Within r2SCAN+rVV10, CrTlF$_{6}$ (space group R-3, No. 148) (+1.5% biaxial strain in the (0001) plane) is found to have a volume of 13.1 Å³/atom.
TaBaO$_{3}$ (space group Pm-3m, No. 221) was studied in revTPSS, where its volume equals 13.8 Å³/atom.
Within r²SCAN, BiSnCu$_{2}$ (space group P-3m1, No. 164) (P-3m1 order with 50% unlike pairs) is found to have a volume of 20.0 Å³/atom.
Rb2ZrBr5Cl (space group I4mm) was studied in PET-OMAD-S (machine-learned potential), where its volume equals 32.6 Å³/atom.
Within r²SCAN, SnCu$_{2}$RhSc$_{4}$ (space group R-3m, No. 166) is found to have a volume of 18.4 Å³/atom.
Within optB88-vdW, ReSnSe$_{4}$ (space group P2/m, No. 10) is found to have a volume of 24.5 Å³/atom.
Within MS-PBEl, YO$_{2}$ (space group I4$_{1}$/amd, No. 141) is found to have a volume of 18.0 Å³/atom. When YO2 (P21/c) is measured, the volume is 17.16 Å³/atom (diffraction).
SnU (space group P6$_{3}$/mmc, No. 194) was studied in r²SCAN (remark: doubtful: it relaxed to a cell whose proportions differ from the given one's by over 8%), where its volume equals 31.3 Å³/atom.